Computed values

compound  symmetry  system  functional  remark  result  observed
Rh6Al6Si2Ge  R-3  -  HSE06  -  formation energy -0.94 eV/atom  -
Hf9BiSi5  Cmmm  close pair  HISS  -  average DOS within approximately ±0.4 eV of the Fermi level 0.411 states/eV per atom  -
PtRh₅Cr₆  Immm, #71  (001) facet, film 16.7 angstroms in thickness  PBEsol  doubtful: the cells may be in different spin or electronic states, so their differences needn't come from the stated change  net magnetization 0.16 Bohr magnetons per atom  -
Fe₃Mn  I4/mmm, #139  -  r²SCAN  doubtful: it includes the strain energy of another functional's geometry  formation energy 0.45 eV/atom  -
Al₂Ga₃P₄Sb  Imm2, #44  (010) facet, film 7.9 angstroms in thickness  HISS  doubtful: it includes the strain energy of another functional's geometry  surface energy γ 0.86 J/m2  -
In₂MgSr₂  P4/mbm, #127  (100) facet, film 7.9 angstroms in thickness  HISS  -  calculated bandgap energy 0.00 eV  -
Ir₄ScSr₂Ge₃  P4̄m2, #115  antimony at the germanium position (Sb(Ge)) (4-fold site), sublattice concentration 1/12  PBEsol  -  average DOS within approximately ±0.4 eV of the Fermi level 0.381 states/eV per atom  -
SnCdPb₃S₅  R3m, #160  (112̄0) facet, film 4.1 angstroms in thickness  r²SCAN  -  average nearest-neighbour interatomic distance 2.629 Å; vertical distance between the film's topmost and bottommost nuclei 2.275 Å; minimum distance between any two atoms 2.561 Å  -
Cu₂GdGe₂  I4/mmm, #139  -  PBEsol  -  net magnetization 1.39 Bohr magnetons per atom  -
titanium trisulfide  P2₁/m, #11  cobalt at the titanium position (Co(Ti)), doped with 25% cobalt  BEEF-vdW  doubtful  calculated widest band gap in the vicinity of the Fermi level 0.286 eV  undoped TiS3 (P21/m): band gap = 0.9 eV (77 K, photocurrent spectroscopy)
Ir₃CoTi₄Ge₄  Pm, #6  -  MS0  doubtful: it includes the strain energy of another functional's geometry  formation energy -0.78 eV/atom  -
LaY2RhPd2Sn3  Amm2  (010) surface, 19.4 Å film  HSE03  -  calculated bandgap energy 0.00 eV  -